* Co3RuNbTa in R3m: r2SCAN (remark: doubtful) net moment 0.83 μB/atom
* CuCo2Ca2O5 in Amm2, (001) biaxial strain, ε = +2%: HSE06 (remark: doubtful: the result may owe much to the strain of another method's geometry) net moment 0.50 μB/atom
* Fe3As2O8 in P-1, +2% biaxial strain parallel to (001), zero out-of-plane strain: r2SCAN+rVV10 net moment 0.92 μB/atom
* CrCoCu2O4 in P-3m1, ferromagnetic alignment: AK13 net moment 0.37 μB/atom
* Np2KSe6 in Immm: PBEsol+SOC net moment 0.60 μB/atom
* Ni3CoCa2 in C2/m, uniaxial [010] strain of +2.4%: PBEsol net moment 0.00 μB/atom
* NpSi in P2_1/m, (100) biaxial strain, ε = +4.5%: PBEsol+SOC net moment 0.00 μB/atom
* D03 triiron aluminide, uniaxial [110] strain of +0.75%: PBEsol net moment 1.45 μB/atom; vs experimental value: unstrained Fe3Al (Fm-3m): saturation moment per atom 1.3 μB
* YGdO4 in C2/m, 64% unlike-species pairs, C2/m ordering: PBEsol net moment 1.17 μB/atom
* KMnSb in P4/nmm: PBEsol+U+SOC net moment 0.00 μB/atom
* Fe5Mn2Ti in I4/mmm, P = 5 GPa: LDA net moment 0.33 μB/atom
* CrZn2S4 in I-42m: r2SCAN+rVV10 net moment 0.29 μB/atom
* PdAu5Ni4 in Cmmm: HSEsol net moment 0.41 μB/atom
* Cu2Fe3 in P-3m1: PBEsol net moment 1.61 μB/atom
* CdI2-type vanadium ditelluride, +3% biaxial strain parallel to (0001), zero out-of-plane strain: LDA net moment 0.14 μB/atom
* PbCo2Mn in Fm-3m: r2SCAN+SOC net moment 1.39 μB/atom
* Mn5Li7O12 in P2/m: HSE06 net moment 0.50 μB/atom
* IrFeHf2 in P4/mmm: PBEsol net moment 0.18 μB/atom
* Mn2NiMg3 in P4/mmm: LAK net moment 1.34 μB/atom
* GdCdAsO in P4/nmm: LC-ωPBE net moment 1.75 μB/atom
* SnCr4S8 in F-43m, two-up, two-down spin sequence: r2SCAN net moment 0.00 μB/atom
* Li2MnSiSe4 in I-42m, +2.25% biaxial strain in the (001) plane, other dimensions held: PBEsol net moment 0.62 μB/atom
* SnCo2Mn in Fm-3m, +1.5% biaxial strain parallel to (111), zero out-of-plane strain: r2SCAN net moment 1.33 μB/atom; vs experimental value: unstrained SnCo2Mn (Fm-3m): saturation moment per atom 1.235 μB (powder, 5 K, SQUID)
* 1T-Gd2CCl2 in P-3m1: r2SCAN+D3(BJ) net moment 2.80 μB/atom